Simulation summary

intermetallic UNiGa5 (P4/mmm) by hybrid DFT (HSE06) (remark: not the ground state; doubtful: the cells may be in different spin or electronic states, so their differences needn't come from the stated change) → volume per atom 17.4 Å^3/atom; vs experiment: volume = 17.32 Å³/atom (diffraction)
C8H8Cl4 (P2_1/c) by r2SCAN+D3(BJ) → electron effective mass m* 2.38 m_0
FrCu3S2 (P-3m1) by DFT (r2SCAN) → computed VBM–CBM gap 1.83 eV
SnSi4O9 (C2) by r2SCAN+rVV10 (remark: doubtful) → m_h* (harmonic average over directions) 2.787 m_0
Ag2CdBr2I2 (P1) by optB88-vdW → formation enthalpy -0.76 eV atom⁻¹
zirconium iridium silicide (ZrIr2Si) (Cmcm) by vdW-DF2 (remark: doubtful: it includes the strain energy of another functional's geometry) → formation enthalpy -0.73 eV atom⁻¹
wurtzite AlP (P6_3mc), (0001)-plane biaxial strain: -0.75% by DFT (PBEsol) → cell length a 3.830 Å, c-axis lattice parameter 6.362 Å, mass density 2.381 g/cm3, average distance from each atom to its closest neighbor 2.355 Å, min. P–1NN distance 2.355 Å, longest P–X distance (X = first-shell neighbor) 2.373 Å; vs experiment: unstrained AlP (zincblende, F-43m): density = 2.424 g/cm³ (calculated from unit cell)
intermetallic Zr2TiCo3Cu6 (Fmmm), biaxially strained by +1.6% in the (001) plane, cell otherwise fixed by EAM (force field) (remark: doubtful: it relaxed to a cell whose proportions differ from the given one's by over 8%) → E_strained − E_unstrained 5.858 meV per atom, average in-plane stress (tensile positive) 4.243 GPa
LaY3Ge2Mo2O16 (C2), +3% biaxial strain in the (010) plane by DFT (PBEsol) → E_strained − E_unstrained 18.56 meV per atom, average in-plane stress (tensile positive) 7.782 GPa
β-W by WC → DOS within ~0.2 eV of E_F 0.309 states/eV per atom
nickel silver manganese oxide (NiAg2Mn2O6) (R3), at 4 GPa by DFT (PBEsol) (remark: doubtful) → m_h* (harmonic average over directions) 3.466 m_0
intermetallic Rh5Co (P4/mmm), uniaxially strained by -3% along [001] by DFT (r2SCAN) → magnetization M 0.00 μ_B/atom
C6H18Cl4P2Si (P2_1/c), at 1 GPa by r2SCAN+D3(BJ) → volume per atom 10.2 Å^3/atom; vs experiment: C6H18Cl4P2Si (P21/c) at ambient pressure: volume = 11.17 Å³/atom (120 K, diffraction)
intermetallic ScNbZn4 (F-43m) by PBEsol+DMFT → maximum long-time d-shell magnetic moment in the paramagnetic phase 1.075 Bohr magnetons, largest instantaneous d-shell magnetic moment 2.090 Bohr magnetons, quasiparticle mass enhancement 1/Z 1.442
SiSSe (P2_1/c), uniaxially strained by -2% along [001] by r2SCAN+D3(BJ) → computed direct gap E_g,dir 3.079 eV
intermetallic Pd4NiCuSn2 (Pmmm) by DFT (PBEsol) → formation enthalpy -0.40 eV atom⁻¹
intermetallic Co4Ni (Immm), (100)-plane biaxial strain: -1.6% by DFT (PBEsol) → computed VBM–CBM gap 0.00 eV
In3AlN2As2 (P3m1) by TASK → computed VBM–CBM gap 0.00 eV
strontium magnesium indium germanide (SrMg2InGe) (I4mm) by BEEF-vdW → DOS within ~0.2 eV of E_F 0.282 states/eV per atom
intermetallic Pt3PdCo4 (P4mm), ferromagnetically ordered by PBEsol+SOC → DOS within ~0.2 eV of E_F 1.029 states/eV per atom, largest single-site spin moment (m_max) 1.839 Bohr magnetons, maximum absolute local orbital moment 0.078 Bohr magnetons
PbGeSi4N8 (Pm) by GFN1-xTB (tight binding) (remark: doubtful) → m_h* (harmonic average over directions) 2.406 m_0
Co2PdSiO4 (Fmm2), +1.5% biaxial strain in the (001) plane by DFT (r2SCAN) → volume per atom 11.8 Å^3/atom
cadmium iron oxide (CdFe2O4) (Imma) by PET-OMat-S (machine-learned potential) → Hill shear modulus 57.11 GPa, Hill-averaged Young's modulus 152.0 GPa, Voigt-Reuss-Hill Poisson ratio ν_VRH 0.331, longitudinal sound velocity v_l (polycrystalline) 6.370 km/s, speed of sound (shear waves, polycrystal) 3.205 km/s, Debye temperature from elastic constants 463.6 K
Ba2YNbO6 (Fm-3m), +0.8% biaxial strain in the (001) plane by PET-OMAD-S (machine-learned potential) → volume per atom 15.1 Å^3/atom; vs experiment: unstrained Ba2YNbO6 (Fm-3m): volume = 14.99 Å³/atom (diffraction)
Hf9Ta2NbO3 (P-3m1), -1.5% uniaxial strain along [0001] by PET-OMat-S (machine-learned potential) → volume per atom 17.4 Å^3/atom
Cr2Hf3C2N3 (I4mm) by DFT-LDA (remark: doubtful: it includes the strain energy of another functional's geometry) → formation enthalpy -1.24 eV atom⁻¹
Zn3V2O8 (R-3m), +1% biaxial strain in the (0001) plane by DFT (r2SCAN) → E_strained − E_unstrained 1.466 meV per atom, average in-plane stress (tensile positive) 2.102 GPa
magnesium tin fluoride (MgSnF6) (P312) by DFT (PBEsol) (remark: doubtful) → m_h* (harmonic average over directions) 3.756 m_0
calcium scandium oxide (CaSc2O4) (Pnma), uniaxially strained by +4.5% along [010] by rigid-ion Morse (force field) → volume per atom 12.1 Å^3/atom; vs experiment: unstrained CaSc2O4 (Pnma): volume = 11.80 Å³/atom (diffraction)
lithium nickel carbide (LiNi3C) (Pm-3m) by AM05 → magnetization M 0.00 μ_B/atom
intermetallic Al8Sn (I4/mmm) by SCAN+rVV10 → DOS within ~0.2 eV of E_F 0.393 states/eV per atom
Fe6PtPdNi2 (P4mm), -4.5% biaxial strain in the (001) plane, other dimensions held by hybrid DFT (HSE06) → DOS within ~0.2 eV of E_F 0.341 states/eV per atom, electron spin polarization in an energy window around E_F -43.21 %, largest single-site spin moment (m_max) 3.244 Bohr magnetons